First-principles data

According to rSCAN, ScInGa2O6 [R3] has a calculated band gap of 3.44 eV.
At the GW (G₀W₀@LDA) level, tetragonal strontium titanium trioxide [P4mm] shows a calculated band gap of 3.44 eV. Measurements on SrTiO3 (cubic perovskite) find a band gap of 3.25 eV (indirect).
At the PBE level, cubic tricesium bismuthide [Fm-3m] shows a calculated band gap of 0.20 eV. Measurements on it find a band gap of 0.55 eV (β).
According to HSE06@PBE, monoclinic indium(II) selenide [C2/m] has a calculated band gap of 1.55 eV. Experiment gives InSe (phase not stated) a band gap of 1.32 eV (0 K).
According to HSE06@PBE, trigonal CdHgZn2S4 [P3m1] ((10-10)-plane biaxial strain: +2%, cell clamped out of plane) has a calculated band gap of 1.63 eV.
According to HSE03, trigonal Cu2InAlO4 [P-3m1] (+3.6% strain along [1-100], no Poisson relaxation) has a calculated band gap of 1.64 eV.
According to HSE06, Cu2CdSnSe4 [P-3m1] (at 5 GPa) has a calculated band gap of 0.00 eV. Experimentally, Cu2CdSnSe4 (stannite, I-42m) at ambient pressure has a band gap of 0.94 eV (direct).
According to r2SCAN, MgCdNF [P3m1] (on the lattice of MgZnNF) has a calculated band gap of 0.00 eV.
At the HSE06 level, a sheet of WMoSe4 shows a calculated band gap of 2.09 eV.
According to HSE06@PBE, tetragonal Zn2CdHgTe4 [P-42m] has a calculated band gap of 1.05 eV.
At the PBEsol level, LiIn [R-3m] shows a calculated band gap of 0.00 eV.
At the PBE level, tetragonal Hf2Zr3Se10 [I4/mmm] shows a calculated band gap of 0.00 eV.
According to revPBE, hexagonal CuTiN2 [P63/mmc] has a calculated band gap of 0.00 eV.
According to r2SCAN, trigonal TiAgAl2 [P3m1] has a calculated band gap of 0.00 eV.
At the HSE06 level, monoclinic Cu2PbO2 [C2/c] ((010) in-plane biaxial strain of -1.5%) shows a calculated band gap of 1.62 eV. Experimentally, unstrained Cu2PbO2 (C2/c) has a band gap of 1.7 eV (powder, optical measurement).
At the PBEsol level, tetragonal SrAl2HfO6 [P4/mmm] shows a calculated band gap of 2.11 eV.
At the PBE+D3(BJ) level, rhombohedral Sb2Se2Te [R-3m] (remark: doubtful: the gap is so narrow that the bands may be crossed or inverted) shows a calculated band gap of 0.14 eV.
According to PBEsol, Ag2FBr [Amm2] has a calculated band gap of 0.00 eV.
At the PW91 level, titanium(IV) oxide-II ((010) in-plane biaxial strain of +1.5%) shows a calculated band gap of 2.41 eV. In the lab, TiO2 (Pbcn) shows a band gap of 3.18 eV (powder, nanostructure, valence-loss EELS and UV-VIS diffuse reflectance).
At the PBE0 level, tetragonal YScN2 [P4/mmm] (+1.6% strain along [110], no Poisson relaxation) shows a calculated band gap of 1.71 eV.
At the GLLB-SC level, tetragonal aluminum orthotantalate [P-4m2] (under 4.5 GPa) shows a calculated band gap of 5.36 eV.
According to PBEsol+D3, MgSnO2 [P4mm] has a calculated band gap of 1.19 eV.
According to HSE06, trigonal cesium hexafluorotitanate(IV) [P-3m1] (with the lattice vectors of Cs2HfF6) has a calculated band gap of 7.17 eV.
According to TASK, hexagonal WMoSe2Te2 [P-6m2] (-1% [11-20] uniaxial strain) has a calculated band gap of 0.76 eV.